Computed values

Crystal	Symmetry	Case	observed	Functional	Remark	Result
Ag2SiO3	Cmcm	-	-	r²SCAN	-	heat of formation -1.57 eV atom⁻¹
lithium metathioborate	R3m	-	-	MACE-MPA-0 (machine-learned potential)	doubtful: the cell is unstable against strain in DFT	C11 64.40 GPa; C12 63.46 GPa; C13 36.19 GPa; C33 133.1 GPa; C44 15.88 GPa
PbSnSSe	Amm2	+1.6% uniaxial deformation along [100]	-	LDA	doubtful	effective mass of electrons 0.12 m_0
high quartz (silica)	-	-	SiO2 (P42/mnm): optical gap = 8.75 eV (single crystal, 290 K, optical absorption threshold)	PBEsol+D3(BJ)	-	calculated E_g^dir 5.980 eV
CaSnO2	Pmma	-	-	MACE-MPA-0 (machine-learned potential)	-	heat of formation -2.10 eV atom⁻¹
SrLiSn	P63/mmc	-	-	LDA	-	density of states within about 0.4 eV of the Fermi energy 0.226 states/eV per atom
PbZnTe2	R3m	on the lattice of HgZnTe2	-	GGA-PBEsol	-	mean nearest-neighbor separation 2.706 Å; mean distance between the lead site and the 4 closest atoms 3.025 Å
VSeTe	P-6m2	P-6m2 ordered phase, 30% dissimilar pairs	-	PBE+D3(BJ)	-	calculated VBM–CBM gap 0.00 eV
fcc iridium	-	-	shear modulus = 210 GPa (fcc), Young's modulus = 528 GPa, C11 = 580 GPa (fcc, 298 K), C12 = 242 GPa (single crystal, 300 K)	LDA	-	density of states within about 0.2 eV of the Fermi energy 0.860 states/eV per atom; avg. Fermi velocity v_F 8.334 10⁵ m/s; Voigt–Reuss–Hill shear modulus 253.2 GPa; Hill-averaged Young's modulus 628.8 GPa; C11 672.6 GPa; C12 273.0 GPa
HfTi6N7	I4/mmm	+1% biaxial strain in the (001) plane	-	r²SCAN	-	volume 10.0 A^3/atom
Fe3Co2Mn	P-3m1	(10-10) in-plane biaxial strain of +1%	-	PET-OMat-S (machine-learned potential)	-	strain energy per atom 2.450 meV per atom; average of the two in-plane principal stresses (tension taken as positive) 3.368 GPa
titanium dioxide(B)	-	-	TiO2 (anatase, I41/amd): smallest direct gap = 3.5 eV	GGA-PBE	-	calculated E_g^dir 3.032 eV
FeCo9	Amm2	-	-	PET-OMat-S (machine-learned potential)	-	B_0 104 GPa
tetragonal perovskite lead titanate	-	-	volume = 12.68 Å³/atom (298 K, diffraction)	SCAN	doubtful: it relaxed to a cell whose proportions differ from the given one's by over 8%	volume 13.1 A^3/atom
BePbN2	P-6m2	-	-	r²SCAN+D3(BJ)	-	avg. Fermi velocity v_F 2.429 10⁵ m/s
MoCrS6	Fm-3m	-	-	GGA-PBE	-	volume 24.2 A^3/atom